Simulation summary

Compound  Symmetry  Case  Theory  Remark  Result  measured
Ruddlesden-Popper Ba$_2$ZrO$_4$  -  ε_[110] = +1.5%, uniaxial  PBE  -  mean ε$_{trans}$ -0.401 %  -
TaPt3S2Se6  Pm  -  PBE+D3(BJ)  -  smallest first-neighbour distance of selenium 2.476 angstrom; distance from selenium to the furthest atom in its first coordination sphere 3.115 angstrom  -
CrMoO$_6$  -  two-dimensional structure, under an in-plane biaxial strain of -1%  PBEsol  doubtful  electron affinity χ 7.36 eV  -
rhombohedral ordered Ge$_{1.5}$Si$_{1.5}$N$_4$  R3, #146  -0.8% biaxial strain parallel to (10$\bar{1}$0)  PBE  -  theoretical E$_{gap}$ 3.17 eV  -
TiPt$_2$S$_2$Se$_4$  -  two-dimensional structure, uniaxial ε = +2% along the shortest lattice translation  r2SCAN  doubtful  electron affinity χ 4.99 eV  -
rhombohedral SnGe$_2$N$_4$  R3m, #160  -  PBE  -  heat of formation 0.19 eV/atom  -
rhombohedral YLuO$_3$  R32, #155  -  PBEsol  without LO-TO splitting  highest Γ-point phonon frequency 591 cm⁻¹  -
tetragonal YMnAl  P4/nmm, #129  -  PW91  -  total magnetic moment per atom 0.78 Bohr magnetons per atom  -
Sr2ZrTiO6  Amm2  started as Cm  PBE  -  cell volume per atom 13.6 A^3/atom  -
Cd2SnSiO6  R3  -3.6% biaxial strain in the (10-10) plane  PBEsol  -  average in-plane stress (σ$_{xx}$ + σ$_{yy}$)/2 (tensile > 0) -9.544 GPa  -
tetragonal BAl$_2$N$_3$  I$\bar{4}$m2, #119  -  PBEsol  -  lowest optical-branch frequency at the BZ center (negative for an imaginary mode) 260.8 cm⁻¹  -
1T-hafnium disulphide  P$\bar{3}$m1, #164  +2% [1$\bar{1}$00] uniaxial strain, lateral dimensions fixed  HSE06@PBE  -  theoretical E$_{gap}$ 1.78 eV  unstrained HfS2 (1T octahedral layered, P-3m1): band gap 1.96 eV